DFT results

crystal & space group & case & measured & functional & result \\
\hline
indium gallium selenide (In$_2$GaSe$_3$) & C2/m & (001)-plane biaxial strain: -3% & - & PBE+D3(BJ) & lattice parameter along the a axis 11.08 Å; b lattice parameter 3.893 Å; length of lattice vector c 14.88 Å; theoretical density 5.911 g/cm3; average nearest-neighbor distance ⟨d$_{NN}$⟩ 2.565 Å; minimum first-shell coordination distance d$_{min}$ of In 2.636 Å \\
indium gold oxide (InAuO) & Cmme & external pressure of 6 GPa & - & GGA-PBE & lattice parameter along the a axis 6.225 Å; b lattice parameter 8.630 Å; length of lattice vector c 4.179 Å; theoretical density 9.697 g/cm3; average nearest-neighbor distance ⟨d$_{NN}$⟩ 2.118 Å; minimum first-shell coordination distance d$_{min}$ of In 2.297 Å \\
GaAl$_3$P$_3$As & R3m & ε_[0001] = +3%, uniaxial & - & GGA-PBEsol & lattice parameter along the a axis 3.876 Å; length of lattice vector c 39.37 Å; theoretical density 3.098 g/cm3; average nearest-neighbor distance ⟨d$_{NN}$⟩ 2.393 Å; minimum first-shell coordination distance d$_{min}$ of P 2.383 Å; longest center-to-vertex distance in the P coordination polyhedron 2.409 Å \\
Cd5HgS5Se & P3m1 & - & - & GGA-PBEsol & lattice parameter along the a axis 4.165 Å; length of lattice vector c 20.36 Å; theoretical density 5.441 g/cm3; average nearest-neighbor distance ⟨d$_{NN}$⟩ 2.539 Å \\
defect chalcopyrite ZnIn$_2$Se$_4$ & - & (001)-plane biaxial strain: -2% & unstrained ZnIn2Se4 (defect chalcopyrite, I-4): a = 5.711, c = 11.42 Å (298 K), density 5.44 g/cm³ & GGA-PBEsol & lattice parameter along the a axis 5.562 Å; length of lattice vector c 11.73 Å; theoretical density 5.590 g/cm3; average nearest-neighbor distance ⟨d$_{NN}$⟩ 2.491 Å; minimum first-shell coordination distance d$_{min}$ of Se 2.449 Å; longest center-to-vertex distance in the Se coordination polyhedron 2.604 Å \\
titanium molybdenum nitride (TiMoN) & I4$_1$md & (001)-plane biaxial strain: +1.6% & - & GGA-PBE & lattice parameter along the a axis 4.297 Å; length of lattice vector c 8.018 Å; theoretical density 7.080 g/cm3; average nearest-neighbor distance ⟨d$_{NN}$⟩ 2.051 Å; minimum first-shell coordination distance d$_{min}$ of Ti 2.042 Å; longest center-to-vertex distance in the Ti coordination polyhedron 2.149 Å \\
cobalt selenide (CoSe) & Cmcm & (001)-plane biaxial strain: -2% & unstrained CoSe (B8, P63/mmc): density 7.647 g/cm³ & GGA-PBE & lattice parameter along the a axis 3.554 Å; b lattice parameter 6.148 Å; length of lattice vector c 5.273 Å; theoretical density 7.949 g/cm3; average nearest-neighbor distance ⟨d$_{NN}$⟩ 2.437 Å; minimum first-shell coordination distance d$_{min}$ of Se 2.437 Å \\
indium selenide (In$_6$Se$_7$) & P2$_1$/m & external pressure of 2 GPa & In6Se7 (P21/m): a = 9.433, b = 4.068 Å (300 K, powder X-ray diffraction, on the paper's own axes) & GGA-PBEsol & lattice parameter along the a axis 9.270 Å; b lattice parameter 4.013 Å; length of lattice vector c 17.14 Å; theoretical density 6.583 g/cm3; average nearest-neighbor distance ⟨d$_{NN}$⟩ 2.701 Å; minimum first-shell coordination distance d$_{min}$ of Se 2.641 Å \\
1T-TiTe$_2$ & - & ε_[1$\bar{1}$00] = -1.2%, uniaxial & unstrained TiTe2 (hexagonal, P-3m1): a = 3.782, c = 6.552 Å, density 6.34 g/cm³ & PBE+D3(BJ) & lattice parameter along the a axis 3.666 Å; length of lattice vector c 6.388 Å; theoretical density 6.719 g/cm3; average nearest-neighbor distance ⟨d$_{NN}$⟩ 2.739 Å; minimum first-shell coordination distance d$_{min}$ of Ti 2.739 Å; longest center-to-vertex distance in the Ti coordination polyhedron 2.748 Å \\
barium titanium oxide (BaTiO$_3$) & Amm2 & (001)-plane biaxial strain: -1.6% & BaTiO3 (Amm2): a = 3.99, b = 5.669, c = 5.682 Å (diffraction, on the paper's own axes); unstrained BaTiO3 (P4mm): density 6.02 g/cm³ (300 K) & GGA-PBEsol & lattice parameter along the a axis 3.891 Å; b lattice parameter 5.564 Å; length of lattice vector c 5.723 Å; theoretical density 6.250 g/cm3; average nearest-neighbor distance ⟨d$_{NN}$⟩ 2.066 Å; minimum first-shell coordination distance d$_{min}$ of Ba 2.752 Å \\
lithium bismuth oxide (LiBiO$_3$) & R$\bar{3}$c & - & - & GGA-PBEsol & lattice parameter along the a axis 5.395 Å; length of lattice vector c 14.22 Å; theoretical density 7.335 g/cm3; average nearest-neighbor distance ⟨d$_{NN}$⟩ 1.949 Å \\
MoTi$_3$CN & Imm2, orthorhombic & uniaxial strain ε = +1.5% along [010] & - & r²SCAN & lattice parameter along the a axis 4.147 Å; b lattice parameter 4.317 Å; length of lattice vector c 8.695 Å; theoretical density 5.666 g/cm3; average nearest-neighbor distance ⟨d$_{NN}$⟩ 2.036 Å; minimum first-shell coordination distance d$_{min}$ of N 2.043 Å \\
MgZnSSe & P3m1 & +3% biaxial strain in the (0001) plane & - & GGA-PBE & lattice parameter along the a axis 4.154 Å; length of lattice vector c 6.504 Å; theoretical density 3.429 g/cm3; average nearest-neighbor distance ⟨d$_{NN}$⟩ 2.477 Å; minimum first-shell coordination distance d$_{min}$ of S 2.471 Å; longest center-to-vertex distance in the S coordination polyhedron 2.487 Å \\
Ni2PAs & C2/m & at 4 GPa & - & GGA-PBEsol & lattice parameter along the a axis 11.42 Å; b lattice parameter 3.470 Å; length of lattice vector c 6.011 Å; theoretical density 7.277 g/cm3; average nearest-neighbor distance ⟨d$_{NN}$⟩ 2.281 Å; minimum first-shell coordination distance d$_{min}$ of Ni 2.235 Å \\
HfZrGe$_2$O$_8$ & P2 & - & - & r²SCAN & lattice parameter along the a axis 5.420 Å; b lattice parameter 5.447 Å; length of lattice vector c 5.623 Å; theoretical density 6.164 g/cm3; average nearest-neighbor distance ⟨d$_{NN}$⟩ 1.907 Å; ∠(a, c) of the conventional cell 118.2 ° \\
WSSe & - & sheet & - & GGA-PBEsol & lattice parameter along the a axis 3.208 Å; average nearest-neighbor distance ⟨d$_{NN}$⟩ 2.443 Å; vertical distance between the top and bottom atoms 3.243 Å \\
molybdenum cobalt boride (MoCo$_2$B$_4$) & Immm & ε_[001] = -1%, uniaxial & MoCo2B4 (Immm): a = 3.013, b = 3.072, c = 12.524 Å (single crystal, 293 K, single-crystal X-ray diffraction, on the paper's own axes) & GGA-PBE & lattice parameter along the a axis 3.031 Å; b lattice parameter 3.074 Å; length of lattice vector c 12.31 Å; theoretical density 7.440 g/cm3; average nearest-neighbor distance ⟨d$_{NN}$⟩ 1.929 Å; minimum first-shell coordination distance d$_{min}$ of B 1.785 Å \\
lanthanum yttrium aluminum oxide (LaYAl$_2$O$_6$) & I$\bar{4}$2m & (001)-plane biaxial strain: +2.4% & - & GGA-PBEsol & lattice parameter along the a axis 5.384 Å; length of lattice vector c 7.417 Å; theoretical density 5.836 g/cm3; average nearest-neighbor distance ⟨d$_{NN}$⟩ 1.999 Å; minimum first-shell coordination distance d$_{min}$ of Y 2.331 Å; longest center-to-vertex distance in the Y coordination polyhedron 2.692 Å \\
PtPd2NiSi4 & Pm & - & - & GGA-PBEsol & lattice parameter along the a axis 8.020 Å; b lattice parameter 3.487 Å; length of lattice vector c 8.039 Å; theoretical density 8.585 g/cm3; average nearest-neighbor distance ⟨d$_{NN}$⟩ 2.374 Å; ∠(a, c) of the conventional cell 95.01 ° \\
tungsten sulfide (WS$_2$) & P6$_3$/mmc & ε_[1$\bar{1}$00] = +0.75%, uniaxial & unstrained WS2 (2H, P63/mmc): a = 3.154 Å; unstrained WS2 (P63/mmc): density 7.6 g/cm³ & PBE+D3(BJ) & lattice parameter along the a axis 3.171 Å; length of lattice vector c 12.12 Å; theoretical density 7.842 g/cm3; average nearest-neighbor distance ⟨d$_{NN}$⟩ 2.407 Å; minimum first-shell coordination distance d$_{min}$ of W 2.407 Å; longest center-to-vertex distance in the W coordination polyhedron 2.413 Å \\
potassium chromium tantalum oxide (KCr$_3$TaO$_9$) & Pmn2$_1$ & - & - & PBE+U & lattice parameter along the a axis 3.913 Å; b lattice parameter 6.229 Å; length of lattice vector c 14.71 Å \\
BaSrTi2O6 & Pm & at 4 GPa & - & GGA-PBE & lattice parameter along the a axis 3.979 Å; b lattice parameter 3.940 Å; length of lattice vector c 7.943 Å; theoretical density 5.556 g/cm3; average nearest-neighbor distance ⟨d$_{NN}$⟩ 2.064 Å; minimum first-shell coordination distance d$_{min}$ of Ba 2.773 Å \\
europium cadmium arsenide (Eu$_2$CdAs$_2$) & Cmc2$_1$ & - & a = 4.442, b = 16.847, c = 7.498 Å (150 K, diffraction, on the paper's own axes) & PBE+U & lattice parameter along the a axis 4.461 Å; b lattice parameter 16.91 Å; length of lattice vector c 7.605 Å \\
ZrNb$_3$Si$_2$Ge$_2$ & Pmm2 & (001)-plane biaxial strain: -0.8% & - & GGA-PBEsol & lattice parameter along the a axis 3.576 Å; b lattice parameter 7.624 Å; length of lattice vector c 4.819 Å; theoretical density 7.222 g/cm3; average nearest-neighbor distance ⟨d$_{NN}$⟩ 2.616 Å; minimum first-shell coordination distance d$_{min}$ of Nb 2.598 Å \\
SnGe5N8 & Pm & +2.4% biaxial strain in the (001) plane & - & GGA-PBEsol & lattice parameter along the a axis 8.295 Å; b lattice parameter 3.212 Å; length of lattice vector c 8.138 Å; theoretical density 5.273 g/cm3; average nearest-neighbor distance ⟨d$_{NN}$⟩ 1.857 Å; minimum first-shell coordination distance d$_{min}$ of N 1.806 Å \\
α-WP$_2$ & - & external pressure of 3 GPa & WP2 (alpha, monoclinic OsGe2-type, C2/m): a = 8.49, b = 3.162, c = 7.456 Å (single crystal, single-crystal X-ray diffraction, on the paper's own axes); WP2 (α, C2/m) at ambient pressure: density 9.3 g/cm³ & r²SCAN & lattice parameter along the a axis 8.443 Å; b lattice parameter 3.170 Å; length of lattice vector c 7.448 Å; theoretical density 9.389 g/cm3; average nearest-neighbor distance ⟨d$_{NN}$⟩ 2.373 Å; minimum first-shell coordination distance d$_{min}$ of P 2.171 Å \\
Al$_2$SeS & P3m1 & (0001)-plane biaxial strain: +4.5% & - & r²SCAN+D3(BJ) & lattice parameter along the a axis 3.811 Å; length of lattice vector c 31.43 Å; theoretical density 2.772 g/cm3; average nearest-neighbor distance ⟨d$_{NN}$⟩ 2.422 Å; minimum first-shell coordination distance d$_{min}$ of Al 2.382 Å; longest center-to-vertex distance in the Al coordination polyhedron 2.568 Å \\
VPtTe4 & C2/m & -2.25% uniaxial strain along [001] & - & PBE+D3(BJ) & lattice parameter along the a axis 13.17 Å; b lattice parameter 3.847 Å; length of lattice vector c 6.711 Å; theoretical density 8.564 g/cm3; average nearest-neighbor distance ⟨d$_{NN}$⟩ 2.689 Å; minimum first-shell coordination distance d$_{min}$ of Te 2.683 Å \\
cobalt molybdenum germanide (CoMoGe$_2$) & P2$_1$ & ε_[010] = -1%, uniaxial & - & GGA-PBEsol & lattice parameter along the a axis 4.827 Å; b lattice parameter 4.665 Å; length of lattice vector c 4.863 Å; theoretical density 9.101 g/cm3; average nearest-neighbor distance ⟨d$_{NN}$⟩ 2.403 Å; minimum first-shell coordination distance d$_{min}$ of Co 2.348 Å \\
GeSiO4 & C2 & -0.5% uniaxial strain along [001] & - & GGA-PBEsol & lattice parameter along the a axis 8.936 Å; b lattice parameter 5.056 Å; length of lattice vector c 8.382 Å; theoretical density 2.889 g/cm3; average nearest-neighbor distance ⟨d$_{NN}$⟩ 1.674 Å; minimum first-shell coordination distance d$_{min}$ of Si 1.618 Å \\
hafnium iron germanide (Hf$_3$Fe$_4$Ge$_4$) & Immm & - & - & GGA-PBE & lattice parameter along the a axis 3.886 Å; b lattice parameter 6.667 Å; length of lattice vector c 12.89 Å \\
AlTiO3 & Pm-3m & at 4 GPa & - & GGA-PBEsol & lattice parameter along the a axis 3.793 Å; theoretical density 3.738 g/cm3; average nearest-neighbor distance ⟨d$_{NN}$⟩ 2.054 Å; average Al-site bond length (12 nearest neighbors) 2.682 Å \\